With PBEsol, we obtain for zinc-blende BP an average lattice thermal conductivity at room temperature of 502.2 W m-1 K-1 and an orientation-averaged phonon thermal conductivity at room temperature for isotopically pure material of 561.6 W m-1 K-1. Experimentally, it has a thermal conductivity of 490 W/(m K) (295 K, time-domain thermoreflectance).